{"formula": "MgAgAl4", "sg": "C2/m", "case": "+2.4% biaxial strain in the (001) plane", "xc": "r²SCAN", "remark": "without LO-TO splitting", "ω_max(Γ) [cm⁻¹]": 325}
{"formula": "Sc2Co2Al", "sg": "Immm, no. 71", "xc": "r²SCAN", "atomic volume [A^3/atom]": 15.7}
{"formula": "SrCuF4", "sg": "I4/mcm, no. 140", "xc": "SevenNet-l3i5 (machine-learned potential)", "formation enthalpy [eV atom⁻¹]": -2.80}
{"formula": "ordered K0.5Rb0.5Au", "sg": "P4/mmm, no. 123", "xc": "r²SCAN", "lowest zone-center optical phonon frequency (negative if imaginary) [cm⁻¹]": 37.10}
{"formula": "ordered K1.5Na0.5Se", "sg": "P-4m2, no. 115", "xc": "r²SCAN", "atomic volume [A^3/atom]": 35.0}
{"formula": "vacancy-ordered double perovskite rubidium hexachlorostannate(IV)", "case": "under uniaxial strain of +1% in the [001] direction", "xc": "HSE06", "calculated bandgap [eV]": 3.86, "lab value": "unstrained Rb2SnCl6 (Fm-3m): optical gap 4.42 eV (powder, diffuse reflectance)"}
{"formula": "CuTaAl6", "sg": "P4/mmm", "xc": "vdW-DF-cx", "DOS within ~0.2 eV of EF [states/eV per atom]": 0.518}
{"formula": "AlNb2C2", "sg": "Immm", "xc": "r²SCAN", "remark": "without LO-TO splitting", "ω_max(Γ) [cm⁻¹]": 625}